{"formula": "AlZnPt₂", "sg": "P4/mmm, #123", "xc": "mBEEF", "V/N [Å^3/atom]": 13.9}
{"formula": "PtS₂", "sg": "P6₃mc, #186", "measured": "PtS2 (P-3m1): volume 18.26 Å³/atom (diffraction)", "xc": "PET-OMAD-S+D3(BJ) (machine-learned potential)", "remark": "doubtful: it relaxed to a cell whose proportions differ from the given one's by over 8%", "V/N [Å^3/atom]": 17.2}
{"formula": "Sc₂S₃", "sg": "P2₁/m, #11", "xc": "PET-MAD-S 1.6+D3(BJ) (machine-learned potential)", "V/N [Å^3/atom]": 21.3}
{"formula": "TiZnN₂", "sg": "I4̄2d, #122", "xc": "DFT (PBEsol)", "V/N [Å^3/atom]": 11.8}
{"formula": "Ni₂PtY₃", "sg": "P4/mmm, #123", "xc": "optPBE-vdW", "V/N [Å^3/atom]": 20.2}
{"formula": "NiCu2Sn4", "sg": "C2/m", "case": "-1% uniaxial strain along [001]", "xc": "DFT (r2SCAN)", "V/N [Å^3/atom]": 18.9}
{"formula": "Hf₄CN₃", "sg": "I4/mmm, #139", "xc": "PET-OMat-S (machine-learned potential)", "V/N [Å^3/atom]": 11.9}
{"formula": "La2Y2Sn2O", "sg": "I4/mmm", "xc": "DFT (PBEsol)", "V/N [Å^3/atom]": 26.0}
{"formula": "Ti2MoNi", "sg": "P4/mmm", "xc": "r²SCAN+rVV10", "V/N [Å^3/atom]": 14.4}
{"formula": "Cu₂PtLiTi₈", "sg": "C2/m, #12", "xc": "DFT (r2SCAN)", "V/N [Å^3/atom]": 15.6}
{"formula": "TlBiF₆", "sg": "R3̄, #148", "xc": "PET-OMat-S (machine-learned potential)", "V/N [Å^3/atom]": 20.1}
{"formula": "Zn₃Cd₂S₃Se₂", "sg": "Imm2, #44", "case": "under biaxial strain of +3% in the (010) plane", "xc": "DFT (r2SCAN)", "V/N [Å^3/atom]": 23.9}
{"formula": "CrRh4", "sg": "I4/mmm", "xc": "MS-B86bl", "V/N [Å^3/atom]": 13.2}
{"formula": "Sr8SbAs3", "sg": "Amm2", "xc": "MACE-MPA-0 (machine-learned potential)", "V/N [Å^3/atom]": 34.5}
{"formula": "Ca2Pd3Ag", "sg": "R-3m", "xc": "rMS-RPBEl", "V/N [Å^3/atom]": 19.8}
{"formula": "In₃NAs₂", "sg": "P3m1, #156", "case": "under biaxial strain of +1% in the (101̄0) plane", "xc": "PET-MAD-S 1.6 (machine-learned potential)", "V/N [Å^3/atom]": 24.0}
{"formula": "AuV₈", "sg": "I4/mmm, #139", "case": "under biaxial strain of -1% in the (001) plane", "xc": "HSE12", "V/N [Å^3/atom]": 13.3}
{"formula": "In2Al5P3As4", "sg": "R3m", "case": "-3% uniaxial strain along [0001]", "xc": "DFT (PBEsol)", "V/N [Å^3/atom]": 22.8}
{"formula": "PtPdTi₆", "sg": "Pm3̄, #200", "xc": "DFT (PBEsol)", "V/N [Å^3/atom]": 15.5}
{"formula": "Fr₂AsOCl₄F", "sg": "I4mm, #107", "case": "ε_[001] = -0.8%, uniaxial", "xc": "HSEsol", "V/N [Å^3/atom]": 28.1}
{"formula": "Ta2GaC MAX phase", "sg": "P63/mmc", "case": "+1.2% biaxial strain in the (0001) plane", "xc": "MS-PBEl", "V/N [Å^3/atom]": 14.3}
{"formula": "Se₅S₃", "sg": "P1, #1", "case": "under an applied pressure of 2 GPa", "xc": "HSE06+D3", "V/N [Å^3/atom]": 25.4}
{"formula": "Zr4CN3", "sg": "P2/m", "xc": "hybrid DFT (HSE06)", "V/N [Å^3/atom]": 12.1}
{"formula": "2H delafossite AlAgO₂", "measured": "volume 11.09 Å³/atom (diffraction)", "xc": "DFT (r2SCAN)", "V/N [Å^3/atom]": 11.0}
{"formula": "ordered In₀.₈Al₀.₂As", "sg": "R3m, #160", "xc": "DFT (r2SCAN)", "V/N [Å^3/atom]": 27.3}
{"formula": "Hf₂N", "sg": "P3̄m1, #164", "xc": "DFT (r2SCAN)", "V/N [Å^3/atom]": 15.5}
{"formula": "BiRb₃F₆", "sg": "R3, #146", "xc": "SevenNet-l3i5 (machine-learned potential)", "V/N [Å^3/atom]": 23.0}
{"formula": "PbCO2Cl", "sg": "C2/m", "xc": "DFT (PBEsol)", "V/N [Å^3/atom]": 16.1}
{"formula": "InGe₂SbSe₅", "sg": "P3m1, #156", "xc": "r²SCAN+rVV10", "V/N [Å^3/atom]": 25.1}
{"formula": "Cd₅Y", "sg": "F4̄3m, #216", "xc": "BLYP", "V/N [Å^3/atom]": 26.2}
{"formula": "CaGeF₆", "sg": "R3̄, #148", "xc": "PBEsol+D3", "V/N [Å^3/atom]": 13.1}
{"formula": "Al₃Cu₂", "sg": "I4/mmm, #139", "xc": "PET-OMat-S (machine-learned potential)", "V/N [Å^3/atom]": 14.1}